Q: What does r2SCAN give for the (0 1 2) surface plane of Pt2MgSc3 (Pmc21)?
A: The surface energy is 1.3 J/m2.

Q: What does r2SCAN give for the (11-21) surface plane of NiAs-type SnCu?
A: The surface energy is 0.9 J/m2.

Q: What does r2SCAN give for the (1 0 -1) surface plane of In7Cu8BiSe8S8 (C2)?
A: The surface energy is 0.4 J/m2.

Task: estimate the r2SCAN result for Ni4Cu3YO12 (Im-3).
Answer: energy of formation -1.3 eV/atom

Task: estimate the r²SCAN+rVV10 result for Ga2MgSiN4 (Pmn21).
Answer: mean surface energy of the equilibrium shape 2.30 J/m², share of the equilibrium shape on its main form of face 37 % and flatness of the equilibrium shape 1.024

Q: What does band alignment (HSE06, as a correction to r²SCAN+rVV10) give for the (001) surface of BiTiNbO6 (P1) (remark: a learned potential puts a cut that couldn't be used 0.21 J/m² lower)?
A: The limiting barrier from rutile TiO2 by HSE06 is -1.59 eV, the barrier for holes from rutile TiO2 by HSE06 is -1.59 eV and the barrier for electrons from rutile TiO2 by HSE06 at the most stable face is 1.90 eV.

Q: What does r²SCAN+U give for βII-lithium cobalt silicate (gap: HSE06, wavelength: 589, thickness: 500)?
A: The calculated Kane energy of the transition across the least direct gap is 0.01 eV.

Measurements on BaSeO4 (Pnma) find a volume of 15.63 Å³/atom (293 K, diffraction).
Q: What does r²SCAN+rVV10 give for barite-type barium selenate?
A: The volume is 15 Å³/atom.

Q: What does r2SCAN give for ZnNi3Y4 (Pmm2)?
A: The net moment is 0.0 μB/atom.

Task: estimate the r2SCAN result for the (10-17) surface plane of CeSiO (R-3m).
Answer: surface energy 0.9 J/m2

Task: estimate the r²SCAN+U result for Zn2NiSeO6 (R3).
Answer: volume 10 Å³/atom

Q: What does G0W0 from r²SCAN, before the exciton give for Cd2SrCl6 (Pbcn)?
A: The calculated band gap by G0W0, before the exciton is 5.73 eV.

Task: estimate the r2SCAN result for GaCoFe14 (Cmmm).
Answer: net moment 2.4 μB/atom

Task: estimate the r2SCAN result for Ti8H (P-3m1).
Answer: elongation of the equilibrium shape 1.02, flatness of the equilibrium shape 1, share of the equilibrium shape on its main form of face 21 %, mean surface energy of the equilibrium shape 2.05 J/m², formation energy of a 5 nm particle 0.200 eV per atom and sphericity of the equilibrium shape 0.97

Q: What does r2SCAN give for PaTlO3 (Pm-3m)?
A: The shear modulus is 61 GPa and the Young's modulus is 161 GPa.

Q: What does r2SCAN give for antiperovskite La3InO (Pm-3m)?
A: The bulk modulus is 70 GPa.

Task: estimate the r²SCAN+rVV10 result for InAuCd2Se2S2 (Cm).
Answer: net moment 0.0 μB/atom

Q: What does r2SCAN give for Ti4NbNi4P4 (I4/m)?
A: The share of the equilibrium shape on {001} is 3 %.

Task: estimate the HSE06 result for InLuO3 (Ibca).
Answer: calculated band gap 3.6 eV

Task: estimate the r²SCAN+rVV10 result for Ga2MgSiAs4 (I-42m).
Answer: elongation of the equilibrium shape 1, flatness of the equilibrium shape 1.034, share of the equilibrium shape on its main form of face 62 %, mean surface energy of the equilibrium shape 0.85 J/m², formation energy of a 5 nm particle -0.251 eV per atom and sphericity of the equilibrium shape 0.92

Task: estimate the r2SCAN result for the (110) surface of MnGa2 (P4/mmm).
Answer: work function 3.9 eV

Task: estimate the G0W0 from r²SCAN result for Er2CaTe4 (P2/m) (remark: 4f levels left out).
Answer: calculated band gap by G0W0 1.81 eV

Task: estimate the r2SCAN result for Ti4N3 (C2/m).
Answer: density 5.15 g/cm³, energy above competing phases 1 meV/atom, cohesive energy 6.50 eV/atom and states at Fermi level 0.48 per eV per atom

Q: What does r2SCAN give for Mo2Cs3N5 (I41)?
A: The volume is 23 Å³/atom.

Task: estimate the r²SCAN with independent particles and G0W0's gap result for ordered ZnSe0.75S0.25 (P-43m) (gap: G0W0, wavelength: 589, thickness: 500).
Answer: spread of the onset of absorption between polarisations 0.00 eV, absorption coefficient at 589 nm 0.00 per μm, limiting solar efficiency of a film 500 nm thick 5.6 %, electronic permittivity by independent particles 5.64 and Abbe number 14.2

Task: estimate the r2SCAN result for the (1 1 4) surface plane of Pd4GeSb (Pnma).
Answer: adsorption energy of H by r2SCAN -0.45 eV, adsorption energy of S by r2SCAN -0.85 eV and adsorption energy of H less that of S by r2SCAN 0.39 eV

Q: What does r2SCAN give for CdCu2O4 (I41/a)?
A: The density-of-states mass of the electrons is 3.21 mₑ, the density-of-states mass of the holes is 3.51 mₑ, the electrons' least distance to the next band, among the states near their edge is 0.82 eV, the electron mass in the lightest direction is 1.52 mₑ, the electron mass in the heaviest direction is 5.36 mₑ and the distance from the electrons' edge to the other spin's is 0.00 eV.

Task: estimate the r2SCAN result for Ag2P2O7 (C2/m).
Answer: volume 13 Å³/atom

Task: estimate the r2SCAN result for CuLa3SiSe7 (P63).
Answer: net moment 0.0 μB/atom

When Y3Sc2Ga3O12 (garnet, Ia-3d) is measured, the Young's modulus is 218 GPa (single crystal, Nd,Cr-doped laser crystal).
Q: What does r2SCAN give for YSGG (Y3Sc2Ga3O12) (Ia-3d)?
A: The shear modulus is 82 GPa and the Young's modulus is 210 GPa.

Q: What does r2SCAN give for NpCoGa5 (P4/mmm)?
A: The density is 8.91 g/cm³, the energy above competing phases is -27 meV/atom, the cohesive energy is 3.72 eV/atom and the states at Fermi level is 0.41 per eV per atom.

Q: What does r2SCAN give for SrBa2TeO6 (Fm-3m)?
A: The energy of formation is -2.6 eV/atom.